DFT results

According to MACE-MPA-0+D3(BJ) (machine-learned potential), HfZrS₆ (Pm) has a volume per atom of 20.2 Å³ per atom.
At the DFT (LDA) level, SnSSe (P63mc) shows a volume per atom of 22.9 Å³ per atom.
At the DFT-PBEsol level, Li8SeS3 (Pm-3m) shows a volume per atom of 15.7 Å³ per atom.
According to DFT-PBE, Na₂Pt₄Se₃S₃ (Cm) has a volume per atom of 22.6 Å³ per atom.
At the DFT-PBEsol level, HfCoNiSi₂ (P4/nmm) shows a volume per atom of 13.1 Å³ per atom.
At the DFT-r2SCAN level, bcc Fe (Im-3m) (remark: doubtful) shows a volume per atom of 11.8 Å³ per atom. When it is measured, the volume is 11.78 Å³/atom (298 K, diffraction).
According to PET-OMat-S+D3(BJ) (machine-learned potential), AlIn₃P₂AsSb (Pm) has a volume per atom of 27.0 Å³ per atom.
According to MACE-MPA-0 (machine-learned potential), CoVP₂ (P6₃/mmc) has a volume per atom of 12.3 Å³ per atom.